DFT results

formula	space group	case	method	result	lab value
B19 TiAu	Pmma	+1.5% uniaxial strain along [010]	r²SCAN	length of lattice vector a 4.592 Å; unit-cell edge length b 3.028 Å; cell parameter along the c axis 4.888 Å; D$_{calc}$ 11.96 g/cm3; average nearest-neighbor distance 2.833 Å; shortest Au–neighbor distance in the first coordination shell 2.833 Å	TiAu (Pmma): a = 4.6, b = 2.93, c = 4.85 Å (powder, X-ray diffraction, on the paper's own axes)
Pd$_2$Al$_3$	No. 194	at 6 GPa	r²SCAN	length of lattice vector a 3.817 Å; cell parameter along the c axis 12.84 Å; D$_{calc}$ 6.023 g/cm3; average nearest-neighbor distance 2.473 Å; mean bond length between the Pd site and its 8 nearest neighbours 2.562 Å	Pd2Al3 (P-3m1) at ambient pressure: density = 6.132 g/cm³ (X-ray)
Sc$_5$Sb$_4$S	No. 71	uniaxial [010] strain of -2.4%	r²SCAN	length of lattice vector a 4.061 Å; unit-cell edge length b 5.659 Å; cell parameter along the c axis 20.52 Å; D$_{calc}$ 5.240 g/cm3; average nearest-neighbor distance 2.807 Å; shortest Sb–neighbor distance in the first coordination shell 2.833 Å	-
Ag2GeS3	Cmc21	-3.6% uniaxial strain along [010]	HSE06	length of lattice vector a 12.15 Å; unit-cell edge length b 6.803 Å; cell parameter along the c axis 6.499 Å; D$_{calc}$ 4.753 g/cm3; average nearest-neighbor distance 2.305 Å; shortest Ag–neighbor distance in the first coordination shell 2.525 Å	Ag2GeS3 (Cmc21): a = 11.791, b = 7.079, c = 6.344 Å (diffraction, on the paper's own axes); unstrained Ag2GeS3 (orthorhombic, Cmc21): density = 4.82 g/cm³ (experimental)
Zr8OsRu	P-1	+0.8% uniaxial strain along [001]	r²SCAN	length of lattice vector a 5.831 Å; unit-cell edge length b 5.831 Å; cell parameter along the c axis 6.675 Å; D$_{calc}$ 8.138 g/cm3; average nearest-neighbor distance 2.828 Å; shortest Os–neighbor distance in the first coordination shell 2.825 Å	-
CoNi$_5$	No. 189	+2% (0001) biaxial strain	PBEsol	length of lattice vector a 4.329 Å; cell parameter along the c axis 3.944 Å; D$_{calc}$ 9.143 g/cm3; average nearest-neighbor distance 2.442 Å; shortest Ni–neighbor distance in the first coordination shell 2.441 Å; distance from nickel to the furthest atom in its first coordination sphere 2.503 Å	-
Y$_2$TiMoCSi$_2$	No. 8	ordered Cm structure with 100% unlike-atom pairs	r²SCAN	length of lattice vector a 11.13 Å; unit-cell edge length b 3.864 Å; cell parameter along the c axis 7.123 Å; D$_{calc}$ 5.169 g/cm3; average nearest-neighbor distance 2.317 Å	-
MoNi$_3$	No. 194	-	PBEsol	length of lattice vector a 5.017 Å; cell parameter along the c axis 4.210 Å; D$_{calc}$ 9.845 g/cm3; average nearest-neighbor distance 2.508 Å	-
delafossite CuAlO2	R-3m	+1% uniaxial strain along [0001]	HSE06	length of lattice vector a 2.846 Å; cell parameter along the c axis 17.12 Å; D$_{calc}$ 5.082 g/cm3; average nearest-neighbor distance 1.889 Å; shortest Cu–neighbor distance in the first coordination shell 1.882 Å; distance from copper to the furthest atom in its first coordination sphere 1.882 Å	unstrained CuAlO2 (delafossite, R-3m): a = 2.86 Å; unstrained CuAlO2 (rhombohedral, R-3m): density = 5.104 g/cm³ (X-ray)
Ga$_4$AlBAs$_6$	No. 156	+1% (11$\bar{2}$0) biaxial strain	HSE06	length of lattice vector a 3.939 Å; cell parameter along the c axis 19.47 Å; D$_{calc}$ 4.903 g/cm3; average nearest-neighbor distance 2.361 Å; shortest Ga–neighbor distance in the first coordination shell 2.426 Å; distance from gallium to the furthest atom in its first coordination sphere 2.477 Å	-
cadmium aluminum oxide	No. 74	+4.5% (001) biaxial strain	HSE06	length of lattice vector a 6.056 Å; unit-cell edge length b 6.307 Å; cell parameter along the c axis 8.090 Å; D$_{calc}$ 4.952 g/cm3; average nearest-neighbor distance 1.889 Å; shortest Al–neighbor distance in the first coordination shell 1.807 Å	-
rutile-type ruthenia	-	+0.5% (110) biaxial strain	r²SCAN	length of lattice vector a 4.489 Å; cell parameter along the c axis 3.128 Å; D$_{calc}$ 7.011 g/cm3; average nearest-neighbor distance 1.940 Å; shortest Ru–neighbor distance in the first coordination shell 1.934 Å; distance from ruthenium to the furthest atom in its first coordination sphere 1.996 Å	unstrained RuO2 (tetragonal, P42/mnm): a = 4.491, c = 3.106 Å (298 K), density = 6.97 g/cm³ (relative density)
YCuZnAl$_2$	No. 107	-	r²SCAN	length of lattice vector a 4.054 Å; cell parameter along the c axis 10.70 Å; D$_{calc}$ 5.131 g/cm3; average nearest-neighbor distance 2.545 Å	-
Li$_6$PO$_5$Br	No. 216	-	HSE06	length of lattice vector a 8.275 Å; D$_{calc}$ 2.726 g/cm3; average nearest-neighbor distance 1.855 Å; shortest Li–neighbor distance in the first coordination shell 1.927 Å; distance from lithium to the furthest atom in its first coordination sphere 1.962 Å	a = 8.297 Å (X-ray diffraction)
ZrTiO4	I41md	at 6 GPa	PBEsol	length of lattice vector a 6.611 Å; cell parameter along the c axis 6.163 Å; D$_{calc}$ 5.008 g/cm3; average nearest-neighbor distance 1.951 Å; shortest Zr–neighbor distance in the first coordination shell 2.039 Å; distance from zirconium to the furthest atom in its first coordination sphere 2.085 Å	ZrTiO4 (orthorhombic, Pbcn) at ambient pressure: density = 5.15 g/cm³ (theoretical density from unit cell)
Cd$_4$SnSe$_5$	No. 139	-	r²SCAN	length of lattice vector a 4.074 Å; cell parameter along the c axis 28.68 Å; D$_{calc}$ 6.719 g/cm3; average nearest-neighbor distance 2.832 Å; shortest Cd–neighbor distance in the first coordination shell 2.812 Å; distance from cadmium to the furthest atom in its first coordination sphere 2.940 Å	-
URh2Si2	Fmmm	-	PBEsol	length of lattice vector a 5.607 Å; unit-cell edge length b 5.612 Å; cell parameter along the c axis 9.981 Å; D$_{calc}$ 10.57 g/cm3; average nearest-neighbor distance 2.491 Å	-
ordered Hf$_{0.125}$Zr$_{0.875}$	No. 71	-1.2% (100) biaxial strain	r²SCAN	length of lattice vector a 3.156 Å; unit-cell edge length b 9.801 Å; cell parameter along the c axis 11.72 Å; D$_{calc}$ 7.483 g/cm3; average nearest-neighbor distance 2.926 Å; shortest Zr–neighbor distance in the first coordination shell 2.874 Å	-
V$_7$Ru	No. 139	-	r²SCAN	length of lattice vector a 4.216 Å; cell parameter along the c axis 11.89 Å; D$_{calc}$ 7.191 g/cm3; average nearest-neighbor distance 2.554 Å	-
Si$_3$As$_4$	No. 215	-	r²SCAN	length of lattice vector a 5.327 Å; D$_{calc}$ 4.218 g/cm3; average nearest-neighbor distance 2.398 Å	-
SrAg$_2$SnS$_4$	No. 23	uniaxial [010] strain of -1.6%	HSE06	length of lattice vector a 6.917 Å; unit-cell edge length b 7.101 Å; cell parameter along the c axis 7.869 Å; D$_{calc}$ 4.728 g/cm3; average nearest-neighbor distance 2.518 Å; shortest Sr–neighbor distance in the first coordination shell 3.211 Å	-
Ge$_3$As$_2$Sb	No. 12	+3% (001) biaxial strain	HSE06+D3	length of lattice vector a 16.83 Å; unit-cell edge length b 4.004 Å; cell parameter along the c axis 9.945 Å; D$_{calc}$ 5.033 g/cm3; average nearest-neighbor distance 2.484 Å; shortest Ge–neighbor distance in the first coordination shell 2.436 Å	-
ordered Zn$_4$Al$_{0.5}$Ga$_{0.5}$	No. 12	-1% (001) biaxial strain	r²SCAN	length of lattice vector a 22.04 Å; unit-cell edge length b 2.825 Å; cell parameter along the c axis 4.713 Å; D$_{calc}$ 7.024 g/cm3; average nearest-neighbor distance 2.654 Å; shortest Zn–neighbor distance in the first coordination shell 2.628 Å	-
MgCd$_2$Te$_3$	No. 5	-	PBEsol	length of lattice vector a 7.806 Å; unit-cell edge length b 4.480 Å; cell parameter along the c axis 10.31 Å; D$_{calc}$ 5.822 g/cm3; average nearest-neighbor distance 2.823 Å; lattice angle β of the conventional cell 90.06 deg	-
Cd$_2$Zn$_5$S$_7$	No. 160	-	r²SCAN	length of lattice vector a 3.893 Å; cell parameter along the c axis 67.60 Å; D$_{calc}$ 4.358 g/cm3; average nearest-neighbor distance 2.355 Å	-
Nb$_3$TeI$_7$	No. 156	-	r²SCAN+D3(BJ)	length of lattice vector a 7.667 Å; cell parameter along the c axis 6.947 Å; D$_{calc}$ 6.079 g/cm3; average nearest-neighbor distance 2.808 Å; shortest Nb–neighbor distance in the first coordination shell 2.707 Å; distance from niobium to the furthest atom in its first coordination sphere 3.057 Å	-
Cd$_2$SnSiP$_4$	No. 82	-	HSE06	length of lattice vector a 5.807 Å; cell parameter along the c axis 11.04 Å; D$_{calc}$ 4.419 g/cm3; average nearest-neighbor distance 2.367 Å	-
LaLiCdAs$_2$	No. 156	-	HSE06	length of lattice vector a 4.405 Å; cell parameter along the c axis 7.133 Å; D$_{calc}$ 5.655 g/cm3; average nearest-neighbor distance 2.760 Å; shortest Li–neighbor distance in the first coordination shell 2.692 Å; distance from lithium to the furthest atom in its first coordination sphere 3.106 Å	-
Al$_5$Sb$_3$Se$_3$	No. 25	-	HSE06	length of lattice vector a 4.160 Å; unit-cell edge length b 12.46 Å; cell parameter along the c axis 6.035 Å; D$_{calc}$ 3.914 g/cm3; average nearest-neighbor distance 2.470 Å; shortest Se–neighbor distance in the first coordination shell 2.319 Å	-
C$_{14}$H$_{16}$Cl$_2$N$_2$O$_6$	No. 2	-1.2% (100) biaxial strain	r²SCAN+D3(BJ)	length of lattice vector a 4.992 Å; unit-cell edge length b 7.092 Å; cell parameter along the c axis 11.64 Å; D$_{calc}$ 1.699 g/cm3; average nearest-neighbor distance 1.162 Å; shortest C–neighbor distance in the first coordination shell 1.086 Å	C14H16Cl2N2O6 (P-1): a = 4.966, b = 7.477, c = 11.845 Å (single crystal, 180 K, single-crystal X-ray diffraction, on the paper's own axes)
SrCa4Ag5	P4/mmm	-	r²SCAN	length of lattice vector a 3.751 Å; cell parameter along the c axis 18.45 Å; D$_{calc}$ 5.036 g/cm3; average nearest-neighbor distance 3.204 Å; shortest Sr–neighbor distance in the first coordination shell 3.384 Å; distance from strontium to the furthest atom in its first coordination sphere 3.819 Å	-
Hf$_3$Sn	No. 63	-	r²SCAN	length of lattice vector a 6.140 Å; unit-cell edge length b 10.98 Å; cell parameter along the c axis 5.071 Å; D$_{calc}$ 12.70 g/cm3; average nearest-neighbor distance 3.048 Å	-